First-principles data

Compound & Space group & Case & experiment & Theory & Remark & Result \\
\hline
BeCd2ZnSe4 & Pm & - & - & PBEsol & - & calculated lowest direct band-gap energy E$_{dir}$ 0.839 eV \\
WO3 & Pm-3m & - & formation enthalpy -843 kJ/mol, or -2.18 eV/atom (ReO3 type) & LDA & doubtful: it includes the strain energy of another functional's geometry & heat of formation -2.47 eV atom⁻¹ \\
SnSi2Ge3 & P3m1 & - & - & PET-OMAD-S (machine-learned potential) & - & volume per atom 23.5 Å^3/atom \\
HgS$_2$ & Pa-3, no. 205 & - & - & SCAN & - & volume per atom 22.2 Å^3/atom \\
NbZrHfN$_3$ & P3m1, no. 156 & +4.5% uniaxial strain along [0001] & - & PBEsol & - & average DOS within approximately ±0.2 eV of the Fermi level 0.343 states/eV per atom; longitudinal stress in uniaxial tension (+) or compression (−) 14.80 GPa \\
ordered Cd$_{0.5}$Zn$_{0.5}$Te & P-4m2, no. 115 & - & - & r2SCAN & - & minimum optical phonon frequency ω$_{min}$ at the Γ point (imaginary modes negative) 46.00 cm^-1 \\
PtS$_2$ & P-3m1, no. 164 & - & PtS2 (P-3m1): highest zone-centre phonon 343 cm⁻¹ (film, Raman) & GFN1-xTB (tight binding) & without LO-TO splitting & highest phonon wavenumber at q = 0 (without LO–TO splitting) 255 cm^-1 \\
Ga2AlSb3 & I-4m2 & - & - & GW (G0W0 from PBEsol) & - & calculated energy band gap 1.04 eV \\